DFT results

InGaNAs [Pm] was studied in DFT-PBEsol, where its lattice constant a equals 6.078 Å, its lattice constant b equals 3.660 Å, its lattice constant c equals 6.671 Å, its density equals 6.120 g/cm³, its mean distance to the nearest neighbour equals 2.144 Å and its β of the conventional cell equals 90.80 °.
Within DFT-PBE, low cristobalite (SiO2) is found to have a calculated smallest direct gap of 5.570 eV. Measurements on SiO2 (P42/mnm) find an optical gap of 8.75 eV (single crystal, 290 K, optical absorption threshold).
Within PBE+D3(BJ)+U, EuIn2As2 [P6_3/mmc] (uniaxially strained by +2% along [1-100]) is found to have a magnetic moment of 1.40 μB/atom. When unstrained EuIn2As2 (P63/mmc) is measured, the saturation moment per atom is 1.38 μB (single crystal, in a saturating field, 2 K, magnetization isotherm).
LaAgO2 [R-3m] was studied in DFT (LDA), where its volume equals 18.7 Å³/atom.
Fe3Pd2 [I4/mmm] was studied in TPSS, where its magnetic moment equals 1.75 μB/atom.
Within DFT (LDA), TaOS [Pmn2_1] is found to have a volume of 14.9 Å³/atom.
Within DFT-PBEsol, Heusler MnCo2Sb [Fm-3m] is found to have a magnetic moment of 1.47 μB/atom.
ordered Hg0.5Zn0.5Se0.5Te0.5 [R3m] was studied in DFT-PBE, where its lowest optical phonon at the zone centre (negative if imaginary) equals 30.73 cm⁻¹.